{"compound": "RhZnF6", "space_group": "R-3", "method": "DFT (r2SCAN)", "maximum local spin moment [Bohr magnetons]": 0.641}
{"compound": "Sb13SeTe21", "space_group": "R3", "method": "TM", "remark": "doubtful: the moment doesn't fit the electron count, so bands are partly filled on this k-mesh", "maximum local spin moment [Bohr magnetons]": 0.128}
{"compound": "Li2MnBr5", "space_group": "Cm", "method": "LDA+U", "maximum local spin moment [Bohr magnetons]": 4.039}
{"compound": "Na4NpO5", "space_group": "I4/m", "system": "neutral O vacancy (5-fold site), 30-atom cell", "method": "DFT (PBEsol)", "remark": "doubtful", "maximum local spin moment [Bohr magnetons]": 1.681}
{"compound": "Cu3GeO4(110) surface", "space_group": "Pmn21", "system": "slab thickness = 8.3 Å", "method": "hybrid DFT (HSE06)", "maximum local spin moment [Bohr magnetons]": 0.574}
{"compound": "ordered Na0.5Li0.5MnCl3", "space_group": "R3", "method": "r2SCANh", "maximum local spin moment [Bohr magnetons]": 4.554}
{"compound": "matlockite-type GdOCl(100) surface", "system": "slab thickness = 3.9 Å", "method": "hybrid DFT (HSE06)", "maximum local spin moment [Bohr magnetons]": 6.846}
{"compound": "MnTe2", "space_group": "P-3m1", "system": "vanadium substituting for Mn, site fraction 1/9", "method": "hybrid DFT (HSE06)", "maximum local spin moment [Bohr magnetons]": 4.033}
{"compound": "CoC4N6", "space_group": "Pnnm", "measured": "ordered moment 2.67 μB (for Co, neutron powder diffraction)", "method": "r2SCAN+rVV10", "maximum local spin moment [Bohr magnetons]": 0.899}
{"compound": "FeTaO4", "space_group": "C2/m", "measured": "FeTaO4 (P42/mnm): ordered moment 2.96 μB (for Fe, 77 K)", "method": "hybrid DFT (HSE06)", "maximum local spin moment [Bohr magnetons]": 4.246, "median optical excitation energy [eV]": 8.945}
{"compound": "LaFe2AlO6", "space_group": "Imm2", "system": "(100) surface, 5.6 Å film", "method": "DFT (r2SCAN)", "maximum local spin moment [Bohr magnetons]": 3.915}
{"compound": "SnCe3La3Mg", "space_group": "P-4m2", "method": "PBEsol+SOC", "maximum local spin moment [Bohr magnetons]": 0.715, "largest magnitude of the atomic orbital moment μL [Bohr magnetons]": 0.380}
{"compound": "Al8IrCu7O16", "space_group": "P2/m", "system": "widely separated impurity pair", "method": "Hartree-Fock", "remark": "doubtful: the cells may be in different spin or electronic states, so their differences needn't come from the stated change", "maximum local spin moment [Bohr magnetons]": 1.109}
{"compound": "NiNaO6I(11-20) surface", "space_group": "P312", "system": "slab thickness = 9.9 Å", "method": "DFT (PBEsol)", "maximum local spin moment [Bohr magnetons]": 0.854}
{"compound": "W2Mo3S2Se8", "system": "V substituting for Mo (site 3 of 3) in a sheet, 1 in 6", "method": "DFT (r2SCAN)", "maximum local spin moment [Bohr magnetons]": 0.525}
{"compound": "Ga8Se5S3", "space_group": "P3m1", "system": "Zn substituting for Ga (site 2 of 8), 1 in 24", "method": "Hartree-Fock", "maximum local spin moment [Bohr magnetons]": 0.167}
{"compound": "AmO2", "space_group": "Fm-3m", "method": "PBEsol+U", "maximum local spin moment [Bohr magnetons]": 5.080}
{"compound": "Li2MgCoF6", "space_group": "R3", "method": "DFT (LDA)", "maximum local spin moment [Bohr magnetons]": 2.645}
{"compound": "Ag2RuBr6", "space_group": "R-3", "system": "sheet, 2 layers", "method": "HSE06+D3(BJ)", "maximum local spin moment [Bohr magnetons]": 1.619}
{"compound": "NbGdO4", "space_group": "C2/c", "method": "vdW-DF-cx+U", "maximum local spin moment [Bohr magnetons]": 6.842}
{"compound": "SrCoSeO6", "space_group": "P312", "system": "(11-20) surface, 7.3 Å film", "method": "DFT (r2SCAN)", "maximum local spin moment [Bohr magnetons]": 1.963}
{"compound": "NbVO4(010) surface", "space_group": "Pbcn", "system": "slab thickness = 11.5 Å", "method": "DFT (r2SCAN)", "maximum local spin moment [Bohr magnetons]": 1.523}
{"compound": "Ca3Gd4O9", "space_group": "R3", "method": "MS1", "remark": "doubtful", "maximum local spin moment [Bohr magnetons]": 6.832}
{"compound": "La3ScO6", "space_group": "Amm2", "system": "neutral La vacancy (site 2 of 2), 30-atom cell", "method": "AM05", "maximum local spin moment [Bohr magnetons]": 0.538}